First-principles data

- In4BPSb4 (space group R3m): PBEsol lowest optical phonon at the zone centre (negative if imaginary) -122.0 cm⁻¹
- monoclinic CdZn3Se2STe (space group Cm): PET-MAD-S 1.6 (machine-learned potential) volume 24.7 Å³ per atom
- tetragonal zirconium orthogermanate (space group I4_1/amd), -0.5% biaxial strain in the (001) plane: r2SCAN volume 11.7 Å³ per atom; vs observed: unstrained ZrGeO4 (I41/a): volume 10.41 Å³/atom (diffraction)
- monoclinic Cu2InGaW4O16 (space group C2): r2SCAN formation energy -2.01 eV per atom
- monoclinic Tl2HSeBr (space group P2_1/m), +2.4% biaxial strain in the (001) plane: PBEsol (remark: without LO-TO splitting) highest zone-center phonon 2219 cm⁻¹
- triclinic In6AsP3Sb2 (space group P1): r2SCAN lowest optical phonon at the zone centre (negative if imaginary) 43.49 cm⁻¹
- tetragonal TaZn2Sb (space group I-4m2): r2SCAN resistivity times mean free path, ρλ (in the basal plane) 40.26 10⁻¹⁶ Ω m², resistivity times mean free path, ρλ (along c) 43.02 10⁻¹⁶ Ω m²
- tetragonal silicon(IV) oxide (space group I-42d), +3% uniaxial strain along [110], other dimensions held: r2SCAN+D3(BJ) (remark: without LO-TO splitting) highest zone-center phonon 1131 cm⁻¹; vs observed: unstrained SiO2 (P42/mnm): highest zone-centre phonon 966.2 cm⁻¹ (Raman)
- alpha-diarsenic tritelluride, -1.5% uniaxial strain along [001]: SCAN+rVV10 computed smallest direct gap 0.558 eV; vs observed: unstrained As2Te3 (C2/m): band gap 1.0 eV (298 K)
- monoclinic Mg4ZrSnO8 (space group P2/m): r2SCAN+D3(BJ) highest zone-centre vibration of the computed cell 727.7 cm⁻¹, energy of mixing from Mg2ZrO4 and Mg2SnO4 in the Pbam structure 0.630 meV/atom
- trigonal ScAl5N6 (space group P31m): r2SCAN electron effective mass 1.05 electron masses
- Ga3BP4 (space group P-4m2): PBEsol lowest optical phonon at the zone centre (negative if imaginary) 85.77 cm⁻¹
- Y4Se3STe2 (space group C2): r2SCAN volume 31.7 Å³ per atom
- Zn2ZrO4 (space group C2/m): HSE06 computed smallest direct gap 4.685 eV
- rhombohedral PdNiO2 (space group R-3m), -0.5% biaxial strain in the (0001) plane: MACE-MPA-0 (machine-learned potential) energy relative to the unstrained cell 0.293 meV/atom, mean in-plane stress, positive in tension -0.805 GPa
- monoclinic Au2Br3Cl (space group Pm): r2SCAN+D3(BJ) density of states within about 0.2 eV of the Fermi level 0.737 states/eV per atom, shear modulus (Hill average) 5.28 GPa, Young's modulus (Hill average) 14.49 GPa, Poisson's ratio (Hill average) 0.372
- tetragonal LaSc2Mg3 (space group P4/mmm): HSE06 lowest optical phonon at the zone centre (negative if imaginary) 75.77 cm⁻¹
- chalcopyrite zinc tin diarsenide, -1.6% uniaxial strain along [001]: GW (G0W0 from HSE06) computed smallest direct gap 0.738 eV; vs observed: unstrained ZnSnAs2 (I-42d): band gap 0.7 eV
- tetragonal CuIn2PSe2 (space group I-4m2), at 8 GPa: sX-LDA computed band gap 1.20 eV
- Be3MgS3Se (space group P3m1): r2SCAN lowest optical phonon at the zone centre (negative if imaginary) 77.44 cm⁻¹
- rhombohedral K2TlAsCl6 (space group R3), -0.8% biaxial strain in the (11-20) plane: HSE06 computed band gap 3.10 eV
- Sc2Se2Te (space group Immm): LDA shear modulus (Hill average) 34.07 GPa, Young's modulus (Hill average) 83.62 GPa, Poisson's ratio (Hill average) 0.227, longitudinal speed of sound in a polycrystal 4.400 km/s, transverse speed of sound in a polycrystal 2.614 km/s
- rhombohedral CsKLiSb (space group R3m): PBEsol formation energy -0.43 eV per atom
- cubic Mn3PdC (space group Pm-3m): HISS (remark: not the ground state; without LO-TO splitting) highest zone-center phonon 596 cm⁻¹